Calculated properties

SevenNet-l3i5+D3(BJ) (machine-learned potential) gives rhombohedral dibismuth tritelluride (space group R-3m) (+3% axial strain in the [11-20] direction) (remark: without LO-TO splitting) a maximum zone-center phonon frequency (no LO-TO splitting) of 137 1/cm. When unstrained Bi2Te3 (tetradymite, R-3m) is measured, the highest zone-centre phonon is 134 cm⁻¹ (Raman spectroscopy).
r2SCAN+D3(BJ) predicts that Cd2Zn4S2TeSe3 (space group C2) (remark: doubtful: it includes the strain energy of another functional's geometry) has a ΔE_f of -0.77 eV per atom.